DFT results

Q: What does evGW@r²SCAN give for C8H10N2 in P21/c (4 GPa)?
A: The calculated VBM–CBM gap is 9.64 eV.

Q: What does DFT (PBEsol) give for zirconium(IV) nitride in Pnma?
A: The calculated VBM–CBM gap is 1.01 eV.
Experimentally, it has a band gap of 1.8 eV (optical absorption).

Q: What does DFT (PBEsol) give for diiron silicide in P4/mmm (spin polarization neglected)?
A: The calculated VBM–CBM gap is 0.00 eV.

Task: estimate the r²SCAN+D4 result for C12H12Se4 in C2/m (4.5 GPa).
Answer: calculated VBM–CBM gap 1.46 eV

Q: What does hybrid DFT (HSE06) give for Sb4AlN3As2 in Cm?
A: The calculated VBM–CBM gap is 0.00 eV.

Task: estimate the DD-PBE0 result for HfTeHI in R3m (+4.5% [1-100]/[0001] shear strain).
Answer: calculated VBM–CBM gap 1.96 eV

Q: What does hybrid DFT (HSE06) give for Rh2Pd2SbAs in P4mm (-2% [110] uniaxial strain)?
A: The calculated VBM–CBM gap is 0.00 eV.

Q: What does revM06 give for LaAuSe2 in Pc?
A: The calculated VBM–CBM gap is 3.94 eV.

Q: What does hybrid DFT (HSE06) give for B19 WIr?
A: The calculated VBM–CBM gap is 0.00 eV.

Task: estimate the hybrid DFT (HSE06) result for Cu4In2Al2S6TeSe in P1 (at 1.5 GPa).
Answer: calculated VBM–CBM gap 1.90 eV

Q: What does hybrid DFT (HSE06) give for Li3AsSSe3 in Cc?
A: The calculated VBM–CBM gap is 0.00 eV.

Q: What does v2-sregTM give for TiPt2SSe5 in P3m1?
A: The calculated VBM–CBM gap is 0.00 eV.

Q: What does HSEsol give for pyrite-type GeN2 in Pa-3 (+1% biaxial strain in the (001) plane, other dimensions held)?
A: The calculated VBM–CBM gap is 3.53 eV.

Task: estimate the EV93 result for Lu3Ta2N5O2 in I4/mmm.
Answer: calculated VBM–CBM gap 0.61 eV

Q: What does vdW-DF-C09 give for Ni4AgCu in Amm2?
A: The calculated VBM–CBM gap is 0.00 eV.

Task: estimate the B1WC result for BaVAsO6 in P312.
Answer: calculated VBM–CBM gap 2.82 eV

Task: estimate the hybrid DFT (HSE06) result for SrRu2O6 in P-31m (biaxially strained by +1.5% in the (11-20) plane).
Answer: calculated VBM–CBM gap 0.00 eV
In the lab, unstrained SrRu2O6 (P-31m) shows a band gap of 0.4 eV (single crystal, 10 K, Ru L3 RIXS).

Task: estimate the DFT (PBEsol) result for La12Sn3Al in P4/mmm.
Answer: calculated VBM–CBM gap 0.00 eV

Task: estimate the DFT (r2SCAN) result for Cr6InSi in Pm-3.
Answer: calculated VBM–CBM gap 0.00 eV

Task: estimate the M06-HF result for CsAlSe2 in Immm (8 GPa).
Answer: calculated VBM–CBM gap 7.92 eV

Task: estimate the hybrid DFT (HSE06) result for Pt7Pd in Fm-3m.
Answer: calculated VBM–CBM gap 0.00 eV

Task: estimate the MS-PBEl result for Cd3Zn3Se5Te in P3m1 (biaxially strained by +1.6% in the (0001) plane).
Answer: calculated VBM–CBM gap 0.79 eV

Q: What does HSE12 give for Ir8Cu in I4/mmm?
A: The calculated VBM–CBM gap is 0.00 eV.

Task: estimate the LC-ωPBE result for CrO2Cl2 in P21.
Answer: calculated VBM–CBM gap 9.07 eV

Q: What does AM05 give for Ba2PtFeZn6 in Fm-3m?
A: The calculated VBM–CBM gap is 0.00 eV.

Q: What does hybrid DFT (HSE06) give for CsAgAu2Se2 in C2/m (+1.6% biaxial strain in the (001) plane, other dimensions held)?
A: The calculated VBM–CBM gap is 2.70 eV.

Task: estimate the hybrid DFT (HSE06) result for Mg4Pt3Hg in P4/mmm.
Answer: calculated VBM–CBM gap 0.00 eV

Q: What does LAK give for Nb2Ir2In in P4/mbm?
A: The calculated VBM–CBM gap is 0.00 eV.

Q: What does hybrid DFT (HSE06) give for Au2Cu3NiBi2 in Amm2?
A: The calculated VBM–CBM gap is 0.00 eV.

Q: What does hybrid DFT (HSE06) give for InPbSb in P63mc (-3% biaxial strain in the (0001) plane)?
A: The calculated VBM–CBM gap is 0.00 eV.

Q: What does DFT-LDA give for BaAu2GeS2Se2 in P21212?
A: The calculated VBM–CBM gap is 0.79 eV.

Task: estimate the DFT-LDA result for Al3BAs3Sb in Amm2.
Answer: calculated VBM–CBM gap 0.74 eV